First-principles data

| formula | symmetry | system | theory | mean atomic volume [Å^3/atom] | lab value |
|---|---|---|---|---|---|
| PbCd3Te4 | R3m | - | r2SCAN meta-GGA | 38.1 | - |
| InGaAsSb | R3m | - | PET-MAD-S 1.6 (machine-learned potential) | 28.8 | - |
| MgLiSn | F-43m | +3% uniaxial strain along [111] | SCAN | 21.9 | - |
| WO3 | P4/nmm | - | BLYP | 14.6 | volume 13.83 Å³/atom (diffraction) |
| Mg2Cd3Zn3O8 | No. 156 | +2.4% [0001] uniaxial strain | MACE-MPA-0 (machine-learned potential) | 14.1 | - |
| NbW2Mo | No. 6 | - | DFT (PBE) | 16.5 | - |
| KCu3MnS4 | P-43m | - | DFT (PBEsol) | 20.4 | - |
| rutile germanium oxide | - | at 4.5 GPa | PET-MAD-S 1.6 (machine-learned potential) | 9.1 | GeO2 (P42/mnm) at ambient pressure: volume 9.26 Å³/atom (diffraction) |
| Ca2TiSnO6 | No. 123 | - | MACE-MPA-0 (machine-learned potential) | 12.6 | - |
| Cd4SSeTe2 | No. 156 | - | r2SCAN meta-GGA | 31.1 | - |
| SrGeN2 | No. 129 | - | AM05 | 14.2 | - |
| orthorhombic arsenic | - | at 2 GPa | DFT-LDA | 20.1 | As (Cmce) at ambient pressure: volume 22.13 Å³/atom (diffraction) |
| AlBN2 | No. 187 | at 1.5 GPa | PBE+D3 | 11.8 | - |
| hexagonal dilithium peroxide | No. 194 | +1.5% equibiaxial strain in (0001) | DFT (PBEsol) | 8.2 | unstrained LiO (P63/mmc): volume 8.47 Å³/atom (diffraction) |
| InGaPAs | No. 160 | - | DFT (PBEsol) | 24.1 | - |
| Ca2Cd6SiGe | P4mm | -2.4% uniaxial strain along [001] | MACE-MPA-0 (machine-learned potential) | 24.4 | - |